{"formula": "rock-salt LiCl", "sg": "Fm-3m", "xc": "GGA-PBEsol", "lattice parameter a [angstrom]": 5.061, "mass density [g/cm³]": 2.172, "mean NN distance [angstrom]": 2.530, "minimum first-shell distance around Cl [angstrom]": 2.530, "d_max from Cl to its first coordination shell [angstrom]": 2.530, "experiment": "a = 5.13 Å (cF8), density 2.068 g/cm³ (single crystal, 295 K)"}
{"formula": "ordered Sc₀.₅In₀.₅N", "sg": "P3m1", "xc": "rev-vdW-DF2", "heat of formation [eV per atom]": -0.9}
{"formula": "vanadium ruthenium silicide (VRuSi)", "sg": "F-43m", "case": "with the lattice vectors of VCoSi", "xc": "r²SCAN", "density of electronic states g(E) within roughly 0.2 eV on either side of the Fermi level [states/eV per atom]": 1.213, "average electron speed at the Fermi level [10⁵ m/s]": 2.894}
{"formula": "Ti-W-Co compound TiWCo₆", "sg": "P-6m2", "xc": "EAM (force field)", "remark": "without LO-TO splitting", "highest phonon wavenumber at q = 0 (without LO–TO splitting) [cm-1]": 320}
{"formula": "zinc-blende BP", "case": "under uniaxial strain of +2% in the [111] direction", "xc": "HSE06@PBE", "calculated energy band gap [eV]": 1.9, "experiment": "unstrained BP (F-43m): band gap 2.1 eV"}
{"formula": "GaBP₂", "sg": "P3m1", "xc": "GGA-PBEsol", "C33 [GPa]": 310.4, "C44 [GPa]": 66.40, "Poisson's ratio (Voigt–Reuss–Hill average)": 0.205, "theoretical Vickers hardness (Hv, empirical model) [GPa]": 12.35, "polycrystalline longitudinal sound velocity [km/s]": 7.617, "vt (polycrystal) [km/s]": 4.638}
{"formula": "AlBP2", "sg": "P-4m2", "case": "+2% uniaxial strain along [100]", "xc": "PBE0", "calculated energy band gap [eV]": 2.1}
{"formula": "AlBAs2", "sg": "P-4m2", "xc": "GGA-PBE", "mean atomic volume [Å³/atom]": 18}
{"formula": "zinc-blende GaAs", "sg": "F-43m", "xc": "PBE+D3", "calculated energy band gap [eV]": 0.3, "experiment": "band gap 1.42 eV (zincblende, 297 K, earlier measurement quoted from literature)"}
{"formula": "ordered Sn₀.₅Si₀.₅O₂", "sg": "I4₁md", "xc": "GGA-PBEsol", "mean clamped-ion dielectric constant": 4.023, "static refractive index n(0) averaged over directions": 2.006, "birefringence n∥ − n⊥ relative to the optic axis": 0.081}
{"formula": "zinc-blende SiC", "case": "under uniaxial strain of +1.6% in the [110] direction", "xc": "WC", "remark": "doubtful: differences from other cells or methods may come from unequal k-meshes, smearings or other settings", "average electron effective mass [mₑ]": 0.30, "experiment": "unstrained SiC (zincblende, F-43m): electron mass 0.31 m_e"}
{"formula": "Y-Ga compound YGa₂", "sg": "P6/mmm", "xc": "PET-OMat-S (machine-learned potential)", "mean atomic volume [Å³/atom]": 21, "experiment": "volume 21.05 Å³/atom (diffraction)"}
{"formula": "BaAlGeH", "sg": "P3m1", "case": "under an applied pressure of 2 GPa", "xc": "PET-MAD-S 1.6 (machine-learned potential)", "remark": "without LO-TO splitting", "highest phonon wavenumber at q = 0 (without LO–TO splitting) [cm-1]": 1329, "experiment": "BaAlGeH (P3m1) at ambient pressure: highest zone-centre phonon 1250 cm⁻¹ (powder, infrared and inelastic neutron scattering)"}
{"formula": "w-BN", "xc": "GGA-PBEsol", "mean atomic volume [Å³/atom]": 6, "experiment": "BN (F-43m): volume 5.91 Å³/atom (diffraction)"}
{"formula": "B2 MgAg", "xc": "r²SCAN", "λep": 0.234, "electron mean free path at 300 K [nm]": 26.02}
{"formula": "wurtzite MgTe", "xc": "PET-OMAD-S (machine-learned potential)", "mean κ_lat (T = 300 K) [W m-1 K-1]": 8.530, "phonon thermal conductivity perpendicular to the c-axis at 300 K [W m-1 K-1]": 8.008, "κph ∥ c at 300 K [W m-1 K-1]": 9.575, "directionally averaged lattice thermal conductivity at 300 K without isotope scattering [W m-1 K-1]": 8.808}
{"formula": "aluminum arsenide (AlAs)", "xc": "GFN1-xTB (tight binding)", "mean atomic volume [Å³/atom]": 22, "experiment": "volume 22.67 Å³/atom (diffraction)"}
{"formula": "cubic ReO₃", "case": "under an applied pressure of 15 GPa", "xc": "GGA-PBEsol", "lattice parameter a [angstrom]": 3.702, "mass density [g/cm³]": 7.663, "mean NN distance [angstrom]": 1.851, "minimum first-shell distance around Re [angstrom]": 1.851, "d_max from Re to its first coordination shell [angstrom]": 1.851, "relative volume change [%]": -5.035, "experiment": "ReO3 (Pm-3m) at ambient pressure: a = 3.747 Å (X-ray powder diffraction); ReO3 (cubic, Pm-3m) at ambient pressure: density 7.424 g/cm³ (293 K, X-ray density)"}
{"formula": "hcp Y", "sg": "P63/mmc", "case": "at 1 GPa", "xc": "DFT-LDA", "density of electronic states g(E) within roughly 0.2 eV on either side of the Fermi level [states/eV per atom]": 1.873, "average electron speed at the Fermi level [10⁵ m/s]": 2.634}
{"formula": "Ta-Co-Al compound TaCo₂Al", "sg": "P4/mmm", "xc": "MACE-MPA-0 (machine-learned potential)", "remark": "doubtful: it relaxed to a cell whose proportions differ from the given one's by over 8%", "mean atomic volume [Å³/atom]": 13}
{"formula": "Mo3Ni", "sg": "Pm-3m", "xc": "GGA-PBEsol", "mean atomic volume [Å³/atom]": 14}
{"formula": "V3S2", "sg": "R32", "xc": "DFT-LDA", "mean atomic volume [Å³/atom]": 14}
{"formula": "KNO3", "sg": "R3m", "case": "at 16 GPa", "xc": "GGA-PBEsol", "calculated energy band gap [eV]": 2.9}
{"formula": "AgSn", "sg": "P-3m1", "case": "on the lattice of AgAl", "xc": "BLYP", "remark": "doubtful", "density of electronic states g(E) within roughly 0.2 eV on either side of the Fermi level [states/eV per atom]": 0.378, "average electron speed at the Fermi level [10⁵ m/s]": 9.936}
{"formula": "scandium indium aluminum nitride (ScInAlN₃)", "sg": "P3m1", "xc": "GGA-PBEsol", "C13 [GPa]": 99.82, "C33 [GPa]": 439.1, "C44 [GPa]": 112.4, "Poisson's ratio (Voigt–Reuss–Hill average)": 0.251, "polycrystalline longitudinal sound velocity [km/s]": 8.044, "vt (polycrystal) [km/s]": 4.639}
{"formula": "Li₈Te₃O", "sg": "Pm-3m", "xc": "r²SCAN", "reciprocal of the direction-averaged inverse hole effective mass [mₑ]": 0.654}
{"formula": "CuInTe2", "sg": "I-42d", "xc": "GGA-PBEsol", "mean atomic volume [Å³/atom]": 30, "experiment": "volume 29.33 Å³/atom (diffraction)"}
{"formula": "delafossite CuGaO₂", "sg": "R-3m", "xc": "r²SCAN", "calculated energy band gap [eV]": 1.3, "experiment": "band gap 2.55 eV (powder, optical absorption)"}
{"formula": "hcp La", "sg": "P63/mmc", "case": "at 8 GPa", "xc": "r²SCAN", "remark": "doubtful", "density of electronic states g(E) within roughly 0.2 eV on either side of the Fermi level [states/eV per atom]": 1.387}
{"formula": "rhombohedral NaN₃", "xc": "rSCAN", "remark": "doubtful: it includes the strain energy of another functional's geometry", "heat of formation [eV per atom]": -0.1, "experiment": "formation enthalpy 21.71 kJ/mol, or 0.05625 eV/atom (298 K)"}
{"formula": "Al-Cu compound Al₂Cu", "sg": "P-3m1", "xc": "SevenNet-l3i5 (machine-learned potential)", "heat of formation [eV per atom]": -0.1, "experiment": "Al2Cu (θ, I4/mcm): formation enthalpy -40.2 kJ/mol"}
{"formula": "Al₃P₂Sb", "sg": "I-4m2", "xc": "GGA-PBE", "calculated energy band gap [eV]": 1.1}